Simulation summary

WMoSeSTe2 (P3m1) (+1.5% biaxial strain in the (0001) plane) was studied in rev-vdW-DF2, where its strain normal to the (0001) plane equals -0.701 %.

Within DFT (LDA), MgZnO2 (R-3m) (-2% uniaxial strain along [0001]) is found to have an energy relative to the unstrained cell of 3.442 meV/atom and a uniaxial stress, positive in tension of -5.915 GPa.

RbOH (rubidium hydroxide) (P2₁/m, no. 11) ((010)-plane biaxial strain: -0.75%) was studied in PET-OMAD-S (machine-learned potential), where its volume equals 16.3 Å³/atom.

MoAl5 (R-3c) was studied in DFT-PBEsol, where its lattice constant a equals 4.913 Å, its lattice constant c equals 26.17 Å, its density equals 4.205 g/cm³ and its mean distance to the nearest neighbour equals 2.711 Å. As measured, MoAl5 (R-3c) has a = 4.951, c = 26.23 Å (diffraction). As measured, MoAl5 (phase not stated) has a density of 3.981 g/cm³ (X-ray).

WMoS₂Se₂ (Cm, no. 8) ((100)-plane biaxial strain: +1.5%) was studied in r2SCAN+D3(BJ), where its computed smallest direct gap equals 1.387 eV. In experiments on WMoS2Se2 (alloy, P63/mmc), the optical gap is 1.74 eV (nanostructure, UV-Vis absorbance).

Within DFT-r2SCAN, SrPd₂PAs (P4mm, no. 99) is found to have a computed band gap of 0.00 eV.

Within EAM (force field), PtPdAu₂ (P2/m, no. 10) (remark: without LO-TO splitting) is found to have a highest zone-center phonon frequency of 171 cm-1.

PbMg₄SeTe₄ (R3m, no. 160) was studied in DFT (LDA), where its mean electron effective mass equals 0.65 m_e.

Within DFT-PBE, LaGaAl₂Sb₄ (Cm, no. 8) is found to have a volume of 31.2 Å³/atom.

Within DFT-PBE, gamma-elemental iron (remark: not the ground state) is found to have a volume of 10.7 Å³/atom. As measured, it has a volume of 11.58 Å³/atom (diffraction).

InGaO₃ (P6₃/mmc, no. 194) was studied in DFT-PBE, where its volume equals 12.0 Å³/atom. Measurements on InGaO3 (P63/mmc) find a volume of 11.42 Å³/atom (diffraction).

galena (PbS) (Fm-3m) was studied in DFT-PBEsol, where its density equals 7.727 g/cm³, its mean distance to the nearest neighbour equals 2.951 Å, its lattice constant a equals 5.903 Å and its mean distance from the S site to its 6 nearest neighbours equals 2.951 Å. When PbS (Fm-3m) is measured, the density is 7.57 g/cm³ (galena, X-ray cell) and a = 5.936 Å (halite, 298 K).